Computed values

| formula | space group | case | measured | theory | result |
|---|---|---|---|---|---|
| Fe₂Ni₃ | P3̄m1, trigonal | (0001) plane strained biaxially by -4.5% | - | DFT (PBE) | a 2.396 angstrom; c-axis length 20.81 angstrom; calculated density 9.238 g/cm^3; mean NN distance 2.390 angstrom; minimum first-shell distance around Ni 2.396 angstrom; distance from Ni to its farthest first-shell neighbor 2.526 angstrom |
| hcp Fe | P63/mmc | +1% biaxial strain in the (0001) plane | - | DFT (PBE) | DOS near EF (about ±0.2 eV) 1.201 states/eV per atom; Fermi velocity averaged over the Fermi surface 3.712 10⁵ m/s |
| Ca₄CBr₄ | I4/mmm, tetragonal | - | - | r2SCAN meta-GGA | calculated density 3.622 g/cm^3; mean NN distance 2.804 angstrom; a 5.224 angstrom; c-axis length 16.53 angstrom; average distance from the Br site to the atoms in its nearest-neighbour shell 3.295 angstrom |
| AlGa3O6 | R3 | - | Al0.5Ga1.5O3 (alloy, monoclinic beta, C2/m): band gap = 5.15 eV (film, XPS energy loss onset) | DFT (PBEsol) | theoretical direct band gap 3.481 eV |
| GeBi2Se2Te2 | I-4m2 | - | - | PET-OMat-S (machine-learned potential) | minimum optical phonon frequency ω_min at the Γ point (imaginary modes negative) -121.1 cm⁻¹ |
| YIn₄N₅ | I4/m, tetragonal | (001) plane strained biaxially by +1.5% | - | GFN1-xTB (tight binding) | strain energy 11.68 meV/atom; average in-plane normal stress (+ tensile, − compressive) 24.14 GPa |
| trigonal Se | P3221 | - | volume = 26.10 Å³/atom (diffraction) | r²SCAN+D3(BJ) | cell volume per atom 26.6 Å^3/atom |
| Rb₂GeS₃ | C2/m, monoclinic | (100) plane strained biaxially by +1% | - | PBE0@PBE | theoretical energy gap 4.05 eV |
| matlockite-type BaFCl | P4/nmm, tetragonal | - | volume = 23.56 Å³/atom (diffraction) | PET-OMat-S (machine-learned potential) | cell volume per atom 24.3 Å^3/atom |
| CdFeF₄ | I4/mcm, tetragonal | - | - | r2SCAN meta-GGA | magnetic moment 0.00 Bohr magnetons per atom |
| α-AgF2 | Pbca | +3% biaxial strain in the (001) plane | - | r²SCAN+D3(BJ) | DOS near EF (about ±0.4 eV) 0.461 states/eV per atom; strain energy 9.013 meV/atom; average in-plane normal stress (+ tensile, − compressive) 3.955 GPa |
| C | Fd3̄m, cubic | +1.5% strain applied along the [001] axis | unstrained C (Fd-3m): volume = 5.67 Å³/atom (323 K, diffraction) | DFT (PBEsol) | cell volume per atom 5.7 Å^3/atom |